1. AgGa3As2Te2 (P-4m2): LC-ωPBE calculated band gap 5.37 eV
2. Li6AsBi (P-6m2): HSE12s calculated band gap 0.65 eV
3. CdZn2Se3 (Imm2), at 2 GPa: HISS calculated band gap 2.50 eV
4. MgIn2GeO6 (R3): HSE06 calculated band gap 3.77 eV
5. GaAl4PAs4 (Imm2), at 6 GPa: HSE06 calculated band gap 2.01 eV
6. Mg3Pd6Ag2Au (C2/m), +1.6% biaxial strain in the (001) plane, other dimensions held: HSE06 calculated band gap 0.00 eV
7. SrCu2Se2 (I4/mmm): HSE06 calculated band gap 1.73 eV
8. ilmenite-type LiNbO3 (R-3), -1% biaxial strain in the (11-20) plane: MGGAC calculated band gap 4.62 eV; vs experiment: unstrained LiNbO3 (R3c): optical gap 3.7 eV (single crystal)
9. InGa3NP2As (Pmm2): r2SCAN calculated band gap 0.24 eV
10. HfZrS3Se (Pm), +1% uniaxial strain along [001]: DSH calculated band gap 1.78 eV
11. Na3Hg2In3Te8 (P-4), at 1.5 GPa: DD-r2SCANH calculated band gap 1.66 eV
12. GeSi2 (I-4m2), -1.2% uniaxial strain along [001]: PBE0 calculated band gap 1.56 eV
13. Hf4AsGeN2 (P-6m2), on the lattice of Hf4AuGeN2: PBEsol calculated band gap 0.00 eV
14. WGe2 (I4/mmm), +0.5% uniaxial strain along [110]: optB88-vdW calculated band gap 0.00 eV
15. MgGa2Se4 (I-42m), on the lattice of MgAl2Se4: EV93 calculated band gap 1.80 eV; vs experiment: unstrained MgGa2Se4 (defect chalcopyrite-like, tetragonal, I-4): band gap 2.96 eV (powder, 300 K, UV-Vis-NIR diffuse reflectance)
16. NS (P21/c): M06-SX (remark: doubtful: a label or description may not fit the structure that was computed) calculated band gap 3.77 eV
17. Au3GaBi2 (I4/mmm), on the lattice of Au3SnBi2: HSE12s calculated band gap 0.00 eV
18. Na3Li3TePo2 (Imm2): optB88-vdW calculated band gap 1.78 eV
19. C15 NbCo2 (Fd-3m), +3% biaxial strain in the (001) plane: SCAN calculated band gap 0.00 eV; vs experiment: unstrained NbCo2 (MgCu2 type, Fd-3m): band gap 0 eV (a metal, no gap)
20. Rb3YI6 (R-3): HSE03 calculated band gap 4.41 eV
21. FeGe2 (P42/mnm): PBE0 calculated band gap 1.37 eV; vs experiment: FeGe2 (I4/mcm): band gap 0 eV (metallic, no gap)
22. Sr2AlAsO6 (Fm-3m), +2% uniaxial strain along [111]: r2SCAN (remark: doubtful: two programs disagree under PBEsol) calculated band gap 2.02 eV
23. MoAl2 (Cmmm): HSE12s calculated band gap 0.00 eV; vs experiment: MoAl2 (phase not stated): band gap 0 eV (metallic, no gap)
24. Zr3TiS8 (R-3m): CAM-B3LYP calculated band gap 3.40 eV